[SevenNet-l3i5 (machine-learned potential)] C1 Nb1 Ta1 (P3m1, #156): enthalpy of formation = -0.58 eV/atom
[DFT (LDA)] Ba2 Cl3 F1 (Pn-3m, #224): enthalpy of formation = -2.99 eV/atom
[DFT-PBEsol] gamma-TiCu (P4/nmm, #129): enthalpy of formation = -0.14 eV/atom; vs expt.: formation enthalpy -22.2 kJ/mol (powder, calorimetry)
[DFT (LDA)] Al4 As1 Sb3 (P-43m, #215): enthalpy of formation = -0.25 eV/atom